DFT results

formula  space group  case  expt.  functional  remark  result
tetragonal SrCu2Sb2 (strontium copper antimonide)  P4/nmm, #129  (100) slab, 9.0 Å film  -  DFT-r2SCAN  -  work function 4.08 eV
monoclinic Sn2MoWO10 (tin molybdenum tungsten oxide)  Pm, #6  -  -  DFT-r2SCAN  -  volume 15.9 Å³/atom
zircon (ZrSiO4)  -  (110) slab, 7.0 Å film  -  DFT-PBEsol  -  electron affinity 3.58 eV
orthorhombic ZrMo2N3 (zirconium molybdenum nitride)  Cmc21, #36  (010) slab, 7.5 Å film  -  DFT-r2SCAN  -  mean distance to the nearest neighbour 2.135 Å; distance between the film's outermost nuclei 6.198 Å; shortest distance between two atoms 2.107 Å
rhombohedral BiSb (bismuth antimonide)  R3m, #160  (11-20) slab, 11.2 Å film  -  DFT-PBEsol  doubtful: it includes the strain energy of another functional's geometry  surface energy 0.47 J/m2
monoclinic HgPBr  Cm, #8  -  -  PBE+D3(BJ)  -  lattice constant a 7.629 Å; lattice constant b 4.369 Å; lattice constant c 5.744 Å; density 6.056 g/cm³; mean distance to the nearest neighbour 2.389 Å; β of the conventional cell 116.9 °
rock-salt scandium nitride (001) surface  Fm-3m, #225  13.6 Å film  -  DFT-PBEsol  doubtful: it includes the strain energy of another functional's geometry  surface energy 1.40 J/m2
hexagonal close-packed cadmium  -  substitutional Ag, under +2% of biaxial strain in the (0001) plane, 4.17% Ag  -  optB88-vdW  -  density of states within about 0.4 eV of the Fermi level 0.340 states/eV per atom
tetragonal SnGeO4 (100) surface  I-4m2, #119  3.9 Å film  -  DFT-PBE  -  ionization energy 7.64 eV
KO3Cl phase II  R3m, #160  -  KO3Cl (P21/m): size of the birefringence = 0.115 (at 589 nm); KO3Cl (monoclinic, P21/m): refractive index = 1.409 (at 589 nm, lower of two listed indices)  DFT-PBEsol  -  mean electronic relative permittivity 2.451; long-wavelength refractive index (mean over directions) 1.565; birefringence (extraordinary less ordinary index) -0.122
orthorhombic RuSeTe (100) surface  Pmn21, #31  7.9 Å film  -  PET-OMAD-S (machine-learned potential)  -  surface energy 1.16 J/m2
2H-tungsten disulfide  P63/mmc, #194  P replacing S, 1 in 16  -  rev-vdW-DF2  -  substitution energy 1.84 eV
monoclinic BaZrFe4P4 (barium zirconium iron phosphide)  C2/m, #12  (010) slab, 7.7 Å film  -  DFT-PBE  doubtful  calculated band gap 0.00 eV
trigonal Cd6S5Se  P3m1, #156  neutral missing Cd atom (site 6 of 6), 36-atom cell, from the pure elements  -  MACE-MPA-0 (machine-learned potential)  -  defect formation energy 2.65 eV
Janus PtSSe  P3m1, #156  -  -  PBE+D3(BJ)  -  lattice constant a 3.677 Å; lattice constant c 4.702 Å
beta-silver bismuth selenide  -  Sb replacing Se, 7.14% Sb  -  DFT-PBEsol  -  lattice constant a 4.146 Å; lattice constant c 19.27 Å; mean distance from the doped site to its 6 nearest neighbours 2.932 Å; change in volume per atom 0.593 %
trigonal NbWSe2Te2  P3m1, #156  neutral Te-on-Nb antisite, 24-atom cell  -  optB88-vdW  -  density of states within about 0.4 eV of the Fermi level 0.308 states/eV per atom
Cd2HgCl6 (cadmium mercury chloride)  -  neutral missing Cd atom in a sheet, 27-atom cell  -  DFT (LDA)  -  electron affinity 7.82 eV
monoclinic ScCu3In2O6 (scandium copper indium oxide)  C2/m, #12  (010) slab, 9.8 Å film  -  DFT (LDA)  -  electron affinity 4.18 eV
hexagonal TaMoN2 (tantalum molybdenum nitride)  P63/mmc, #194  -  -  r2SCAN+rVV10  doubtful: it includes the strain energy of another functional's geometry  energy of formation -1.00 eV/atom
MgHfRe2Fe2  Pm  neutral Fe vacancy (site 1 of 3), 36-atom cell, from the pure elements  -  DFT-r2SCAN  doubtful: it includes the strain energy of another functional's geometry  defect formation energy 2.12 eV
orthorhombic Ba-Al compound BaAl4  Immm, #71  neutral missing Al atom (4-fold site), under -3% of biaxial strain in the (100) plane, 25-atom cell, Ba-rich  -  MACE-MPA-0 (machine-learned potential)  -  defect formation energy 0.68 eV
tetragonal BaCaTi2O6 (barium calcium titanium oxide)  P4/mmm, #123  -  -  DFT-PBEsol  -  calculated band gap 1.72 eV
tetragonal KMgSb (potassium magnesium antimonide)  P4/nmm, #129  -  volume = 31.65 Å³/atom (diffraction)  SevenNet-l3i5 (machine-learned potential)  -  volume 32.8 Å³/atom